Task: estimate the DD-r2SCANH result for a Si(C) center in monoclinic silver carbonate (1/6 substitution).
Answer: calculated largest E_g near the Fermi energy 2.336 eV and calculated highest occupied to lowest unoccupied eigenvalue gap 2.336 eV
In experiments on Ag2CO3 (P21/m), the optical gap is 2.36 eV (from a Tauc plot for an indirect gap, at an unstated temperature, by diffuse reflectance, on a powder).